First-principles data

MgV2ZrO6 (space group R3), spins antiparallel between neighbouring (0001) planes by PBEsol → average volume per atom 10.4 Å3/atom
Kr (space group Fm-3m) by r2SCAN+D3(BJ) → average volume per atom 46.3 Å3/atom
Fe3Sn2 (space group R-3m), -1.5% biaxial strain in the (0001) plane by MACE-MPA-0 (machine-learned potential) → average volume per atom 15.9 Å3/atom
Hf6WSi (space group Pm-3) by SevenNet-0 (machine-learned potential) → average volume per atom 19.5 Å3/atom
cubic perovskite KNbO3 by MACE-MPA-0 (machine-learned potential) → average volume per atom 13.4 Å3/atom; vs expt.: KNbO3 (P4mm): volume = 12.98 Å³/atom (diffraction)
GeBrF3 (space group Cmc21), at 3 GPa by optB88-vdW → average volume per atom 17.1 Å3/atom
InGaAl3P5 (space group R3m), under biaxial strain of +1.2% in the (0001) plane by PET-MAD-S 1.6 (machine-learned potential) → average volume per atom 21.9 Å3/atom
CaAgTeI (space group R-3m) by rev-vdW-DF2 → average volume per atom 32.2 Å3/atom
Y3Sc2SiTe5 (space group C2/m), -1.6% biaxial strain in the (010) plane by r²SCAN → average volume per atom 28.9 Å3/atom
TiNi2Si6 (space group P-3m1), under biaxial strain of -2% in the (0001) plane by r²SCAN → average volume per atom 13.7 Å3/atom
LaSnO2Br (space group Cm) by PBEsol → average volume per atom 20.4 Å3/atom
TiPt2Si6 (space group P-3m1) by PET-OMat-S (machine-learned potential) → average volume per atom 16.4 Å3/atom
MnCd7SeTe7 (space group Pmm2) by SevenNet-0 (machine-learned potential) → average volume per atom 34.8 Å3/atom
Ti2Nb2C3 (space group R-3m) by r²SCAN → average volume per atom 11.9 Å3/atom
Cu3AgZn2Si2S8 (space group C2) by PET-OMAD-S (machine-learned potential) → average volume per atom 18.2 Å3/atom
BaGa4O7 (space group Pmn21), under biaxial strain of -0.5% in the (001) plane by PBEsol → average volume per atom 14.1 Å3/atom
Sn3Mg2Se2Te3 (space group Immm), under biaxial strain of -0.75% in the (001) plane by r²SCAN → average volume per atom 27.8 Å3/atom
LaNiSn2 (space group Cmcm) by r²SCAN → average volume per atom 23.6 Å3/atom
Ba2IrAuIn4 (space group Amm2) by PET-OMat-S (machine-learned potential) → average volume per atom 28.2 Å3/atom
PdSi2 (space group C2/m) by LDA → average volume per atom 15.2 Å3/atom
Cu4AgGa (space group Cmmm) by HSE06 → average volume per atom 13.5 Å3/atom
Ta7Mo (space group I4/mmm), under biaxial strain of +1% in the (001) plane by TM → average volume per atom 17.7 Å3/atom
K2PtBr6 (space group P4/mnc) by CHGNet 0.3.0+D3(BJ) (machine-learned potential) → average volume per atom 29.0 Å3/atom; vs expt.: K2PtBr6 (Fm-3m): volume = 30.80 Å³/atom (diffraction)
C10H8Br2F2Sb2Ni (space group P-1) by rVV10 → average volume per atom 13.0 Å3/atom